First-principles data

We ran PBE on Sr$_2$HfZrO$_6$ (space group C2/m, monoclinic) and found that its density is 6.378 g/cm³, its mean nearest-neighbour distance is 2.185 angstrom, its unit-cell parameter a is 10.09 angstrom, its cell parameter along the b axis is 5.852 angstrom, its unit-cell parameter c is 5.859 angstrom and its β (conventional cell) is 125.5 deg.
We ran PBEsol on ScNi$_4$N$_5$ (space group P4/mmm, tetragonal) and found that its density is 4.286 g/cm³, its mean nearest-neighbour distance is 1.780 angstrom, its unit-cell parameter a is 6.564 angstrom, its unit-cell parameter c is 3.145 angstrom and its average distance from Ni to its 3 nearest neighbors is 1.762 angstrom.
When Zr$_2$SO$_3$ (space group Pmn2$_1$, orthorhombic) is calculated with r2SCAN, the density is 6.017 g/cm³, the mean nearest-neighbour distance is 2.244 angstrom, the unit-cell parameter a is 3.259 angstrom, the cell parameter along the b axis is 6.204 angstrom, the unit-cell parameter c is 7.166 angstrom and the average distance from O to its 3 nearest neighbors is 2.221 angstrom.
We ran PBEsol on Zn4SSeTe2 (space group Pm) and found that its density is 5.385 g/cm³, its mean nearest-neighbour distance is 2.437 angstrom, its unit-cell parameter a is 6.707 angstrom, its cell parameter along the b axis is 4.090 angstrom, its unit-cell parameter c is 7.057 angstrom and its β (conventional cell) is 90.07 deg.
When Fe3CoB4 (space group Pmn21) is calculated with PBEsol, the density is 7.283 g/cm³, the mean nearest-neighbour distance is 1.951 angstrom, the unit-cell parameter a is 2.963 angstrom, the cell parameter along the b axis is 10.55 angstrom, the unit-cell parameter c is 3.933 angstrom and the average distance from Co to its 7 nearest neighbors is 2.097 angstrom.
When Ga$_4$PN$_3$ (space group P$\bar{4}$3m, cubic) is calculated with PBE, the density is 5.281 g/cm³, the mean nearest-neighbour distance is 2.057 angstrom, the average distance from N to its 4 nearest neighbors is 2.032 angstrom and the average distance from P to its 4 nearest neighbors is 2.237 angstrom.
When Bi$_4$S$_4$BrCl$_3$ (space group Pm, monoclinic) is calculated with PBE+D3(BJ), the density is 6.198 g/cm³, the mean nearest-neighbour distance is 2.738 angstrom, the unit-cell parameter a is 7.927 angstrom, the cell parameter along the b axis is 4.005 angstrom, the unit-cell parameter c is 9.709 angstrom and the β (conventional cell) is 90.43 deg.
When HfZrSn2S8 (space group C222) is calculated with r2SCAN, the density is 4.126 g/cm³, the mean nearest-neighbour distance is 2.521 angstrom, the unit-cell parameter a is 7.075 angstrom, the cell parameter along the b axis is 12.28 angstrom, the unit-cell parameter c is 7.076 angstrom and the average distance from Zr to its 6 nearest neighbors is 2.562 angstrom.
When Al5In3O12 (space group P1) is calculated with PBEsol, the density is 5.837 g/cm³, the mean nearest-neighbour distance is 1.921 angstrom, the unit-cell parameter a is 5.018 angstrom, the cell parameter along the b axis is 5.174 angstrom, the unit-cell parameter c is 7.359 angstrom and the average distance from In to its 6 nearest neighbors is 2.217 angstrom.
When K$_{10}$Au$_2$AsP$_3$ (space group P3m1, trigonal) is calculated with PBEsol, the density is 3.087 g/cm³, the mean nearest-neighbour distance is 2.922 angstrom, the unit-cell parameter a is 5.619 angstrom, the unit-cell parameter c is 18.75 angstrom, the avg. NN distance (As) is 2.509 angstrom and the avg. NN distance (P) is 2.378 angstrom.
When orthorhombic calcium chloride (space group Pnnm, orthorhombic) is calculated with PBEsol (remark: doubtful: the cell's symmetry or starting geometry may have kept it from a lower structure), the density is 2.216 g/cm³, the unit-cell parameter a is 6.296 angstrom, the cell parameter along the b axis is 6.390 angstrom and the unit-cell parameter c is 4.133 angstrom. As measured, it has a density of 2.15 g/cm³ (hydrophilite) and a = 6.261, b = 6.429, c = 4.167 Å (298 K, X-ray powder diffraction, on the paper's own axes).
When HfZrTi$_2$S$_8$ (space group P2, monoclinic) is calculated with PBE, the density is 4.098 g/cm³, the mean nearest-neighbour distance is 2.393 angstrom, the unit-cell parameter a is 5.635 angstrom, the cell parameter along the b axis is 7.190 angstrom, the unit-cell parameter c is 6.219 angstrom and the β (conventional cell) is 90.02 deg.
When Co$_3$Fe (space group Pm$\bar{3}$m, cubic) is calculated with PBE, the density is 8.665 g/cm³, the mean nearest-neighbour distance is 2.507 angstrom, the unit-cell parameter a is 3.546 angstrom and the average distance from Co to its 12 nearest neighbors is 2.507 angstrom.
We ran r2SCAN on Ni$_8$SnGeSi$_6$ (space group Amm2, orthorhombic) and found that its density is 7.035 g/cm³, its mean nearest-neighbour distance is 2.326 angstrom, its unit-cell parameter c is 9.536 angstrom, its average distance from Ge to its 10 nearest neighbors is 2.582 angstrom and its average distance from Sn to its 10 nearest neighbors is 2.649 angstrom.
We ran r2SCAN on Au$_4$Al$_5$Ga$_3$ (space group P$\bar{4}$3m, cubic) and found that its density is 8.605 g/cm³, its mean nearest-neighbour distance is 2.598 angstrom, its unit-cell parameter a is 6.022 angstrom, its average distance from Al to its 4 nearest neighbors is 2.602 angstrom and its average distance from Ga to its 4 nearest neighbors is 2.617 angstrom.
When Hf2TaC3 (space group Immm) is calculated with PBE, the density is 13.20 g/cm³, the mean nearest-neighbour distance is 2.276 angstrom, the unit-cell parameter a is 3.240 angstrom, the cell parameter along the b axis is 4.579 angstrom, the unit-cell parameter c is 9.732 angstrom and the average distance from Ta to its 6 nearest neighbors is 2.271 angstrom.